At the hybrid DFT (HSE06) level, Ga2AlN3 (space group P3m1, trigonal) shows a computed smallest valence-to-conduction band gap at the same k-point of 3.412 eV. When Ga2AlN3 (alloy, P63mc) is measured, the band gap is 4.09 eV (film, photoluminescence peak). According to DFT (r2SCAN), Ag2SeO4 (space group Fddd) has a V/N of 14.7 A^3/atom. Experiment gives it a volume of 14.60 Å³/atom (diffraction). At the DFT (LDA) level, the (010) surface of HFeSe2 (space group Pnnm, orthorhombic) (5.9 Å slab) shows a work function φ of 5.11 eV. According to DFT-PBEsol, a substitutional Hf impurity at the Nb site (HfNb) in NbReSi (space group P-62m, hexagonal) (11.1% Hf doping) has a unit-cell edge length a of 6.827 angstrom, a unit-cell parameter c of 3.298 angstrom, a mean dopant-site bond length (CN = 11) of 2.808 angstrom and a relative change in volume per atom of 0.605 %. According to DFT-PBEsol, a substitutional Sn impurity at the Sb site (SnSb) in SrCuSb (space group P63/mmc, hexagonal) (1 in every 8 substituted) has a DOS within ~0.4 eV of E_F of 0.184 states/eV per atom. According to PW91, ordered Na0.5Li0.5Ta0.5Nb0.5O3 (space group R3, rhombohedral) (remark: doubtful: it includes the strain energy of another functional's geometry) has a ΔH_mix relative to Li2TaNbO6 (R3) and Na2TaNbO6 (R3) of 14.89 meV per atom. At the DFT (r2SCAN) level, a substitutional Ge impurity at the Al site (Ge_Al) (next to 6 Al and 6 V) in TiV3Al2C2 (space group P3m1, trigonal) (1 in every 8 substituted) shows a unit-cell edge length a of 2.924 angstrom, a unit-cell parameter c of 13.21 angstrom, a mean dopant-site bond length (CN = 12) of 2.809 angstrom and a relative change in volume per atom of -0.281 %. According to PBE+D3(BJ), a freestanding sheet of WSSe (space group R3m, rhombohedral) (layer number N = 1) has a cleaving energy of 0.58 J/m². At the rSCAN level, the (10-10) surface of wurtzite GaAs (3.5 Å slab) shows an ionisation energy of 5.57 eV. When GaAs (F-43m) is measured, the ionisation energy is 5.5 eV (photoemission threshold). At the DFT (r2SCAN) level, the (100) surface of gamma-MoNi3 (6.4 Å slab) shows a DOS within ~0.2 eV of E_F of 0.993 states/eV per atom. According to DFT-PBEsol, the (11-20) surface of AlB2-type YB2 (space group P6/mmm, hexagonal) (6.5 Å slab) has a mean nearest-neighbour distance of 1.996 angstrom, a film thickness t from the outermost nuclear positions of 5.242 angstrom and a smallest interatomic separation of 1.636 angstrom. At the DFT (r2SCAN) level, a neutral Pt vacancy (VPt) in Sn2PtS4Se2 (space group P-3m1, trigonal) (supercell size: 36 atoms, reference: pure elements) (remark: doubtful: it includes the strain energy of another functional's geometry) shows an energy of formation of 3.95 eV.